Computed values

FeHf10Sb5 (I422)
functional: r²SCAN
5d-projected local density of states at the Fermi level per eV per hafnium atom: 0.77
3d-projected local density of states at the Fermi level per eV per iron atom: 1.08
5s-projected local density of states at the Fermi level per eV per antimony atom: 0.011
5p-projected local density of states at the Fermi level per eV per antimony atom: 0.087

La5AsTe5 (C2/m)
functional: r²SCAN+rVV10
nearest-neighbour La–As distance: 3.06 Å
nearest-neighbour La–Te distance: 3.15 Å

FeMnCr2 (Pmmm)
functional: r²SCAN
⟨q_Bader⟩(Cr): 0.23 e
⟨q_Bader⟩(Mn): 0.08 e
⟨q_Bader⟩(Fe): -0.55 e

Zn5Co4 (I4/mmm)
functional: r²SCAN
bare intraband plasma frequency ħω_p: 6.36 eV
lowest volume plasmon energy E_p: 13.92 eV
solar-weighted absorptance of an optically thick sample: 38 %
visible transmittance T_vis at a film thickness of 10 nm: 28 %
bandwidth of hyperbolic dispersion: 0.00 eV
mean imaginary dielectric constant ε₂ due to interband transitions at wavelengths of 800 to 2500 nm: 21

barium divanadate (P-1)
functional: HSE06
theoretical minimum direct band gap: 5.18 eV
theoretical SOC-corrected band gap: 5.15 eV
experimental value: band gap = 3.09 eV (powder, UV-visible absorption edge)

C15H13MnN2O4 (P-1)
functional: r²SCAN+rVV10
⟨q_Bader⟩(N): -1.29 e
⟨q_Bader⟩(H): 0.06 e
⟨q_Bader⟩(Mn): 1.19 e
⟨q_Bader⟩(C): 0.36 e
⟨q_Bader⟩(O): -1.21 e

Au3Pd2Mn3 (P-62m)
functional: r²SCAN
magnitude of C_Q(Pd): 21.4 MHz
position of the highest-frequency peak in the palladium NQR spectrum: 5.80 MHz

AlCoAg2F7 (P-1)
functional: r²SCAN+U
hole mass m_h at 40° off the b-axis: 7.1 mₑ
hole effective mass at 27 degrees from the direction perpendicular to the bc plane: 9.6 mₑ
m* of holes at 31° from the c-axis: 17 mₑ

AgNa2Cs3F9 (P-3m1)
functional: r²SCAN
magnetization: 0.044 T
spin polarisation P(E_F): 99 %

PtCa2O4 (Imma)
functional: r²SCAN shifted to the HSE06 gap
direct absorption onset at α = 1 μm⁻¹: 3.06 eV
theoretical energy difference ΔE (absorption onset minus band gap): 0.35 eV
direct absorption onset at α = 10 μm⁻¹: 4.39 eV
α_dir(589 nm): 0.00 per μm
ideal solar cell efficiency η (thickness L = 0.5 μm, direct absorption): 3.3 %

Ca2Ni7AlP3 (I-4m2)
functional: r²SCAN
bulk modulus K: 141 GPa

aluminum(III) oxide (P21/m)
functional: r²SCAN
distance to the convex hull: 93 meV per atom
E_coh per atom: 6.36 eV/atom
D_calc: 3.31 g cm⁻³
experimental value: Al2O3 (R-3c): density = 3.9 g/cm³ (Dupont fibre); Al2O3 (phase not stated): cohesive energy = 730 kcal/mol